C6H3KN8O9 (P-1) was studied in r2SCAN+rVV10 shifted to the HSE06 gap, where its refractive index at long wavelengths equals 1.87, its electronic permittivity equals 3.49, its refractive index at 589 nm equals 1.97, its birefringence at long wavelengths equals 0.452, its birefringence at 589 nm equals 0.540 and its Abbe number equals 9.8.

MgCsI3 (P63/mmc) was studied in r2SCAN+rVV10 shifted to the HSE06 gap, where its refractive index at long wavelengths equals 1.93, its electronic permittivity equals 3.74, its refractive index at 589 nm equals 1.99, its birefringence at long wavelengths equals 0.002, its birefringence at 589 nm equals 0.004 and its Abbe number equals 25.

Within r2SCAN shifted to the HSE06 gap, Ti2Gd2O7 pyrochlore is found to have a refractive index at long wavelengths of 2.22, an electronic permittivity of 4.93, a refractive index at 589 nm of 2.29, a Abbe number of 24, an onset of direct absorption at 1 per μm of 4.52 eV and a computed onset above band gap of 0.10 eV. In the lab, Ti2Gd2O7 (Fd-3m) shows a refractive index of 2.34 (film, approximate).

Within r2SCAN shifted to the HSE06 gap, KNaBa2B2O6 (C2/m) is found to have a refractive index at long wavelengths of 1.70, an electronic permittivity of 2.88, a refractive index at 589 nm of 1.72, a birefringence at long wavelengths of 0.037, a birefringence at 589 nm of 0.039 and a Abbe number of 56.

CaVC2O6 (R-3) was studied in r2SCAN+U shifted to the HSE06 gap, where its refractive index at long wavelengths equals 1.72, its electronic permittivity equals 2.97, its refractive index at 589 nm equals 1.75, its birefringence at long wavelengths equals 0.198, its birefringence at 589 nm equals 0.214 and its Abbe number equals 39.

Within r2SCAN shifted to the HSE06 gap, Cs2KCmF6 (P-1) is found to have a refractive index at long wavelengths of 1.49, an electronic permittivity of 2.22, a refractive index at 589 nm of 1.50, a birefringence at long wavelengths of 0.002, a birefringence at 589 nm of 0.002 and a Abbe number of 82.

hexagonal Ge2Sb2Te5 (P-3m1) was studied in r2SCAN+rVV10 shifted to the HSE06 gap, where its refractive index at long wavelengths equals 6.66, its electronic permittivity equals 44.4, its refractive index at 589 nm equals 5.05, its birefringence at long wavelengths equals 0.519, its birefringence at 589 nm equals 0.079 and its onset of direct absorption at 1 per μm equals 0.62 eV. When Ge2Sb2Te5 (alloy, Fm-3m) is measured, the electronic permittivity is 37.1 (film, FTIR reflectance and ellipsometry). When Ge2Sb2Te5 (hexagonal, P-3m1) is measured, the refractive index is 3.9 (film, at 650 nm).

Tl2Ni3PdSe6 (P-3m1) was studied in r2SCAN shifted to the HSE06 gap, where its refractive index at long wavelengths equals 4.69, its electronic permittivity equals 22.0, its refractive index at 589 nm equals 3.40, its birefringence at long wavelengths equals 0.451, its birefringence at 589 nm equals 0.535 and its onset of direct absorption at 1 per μm equals 0.75 eV.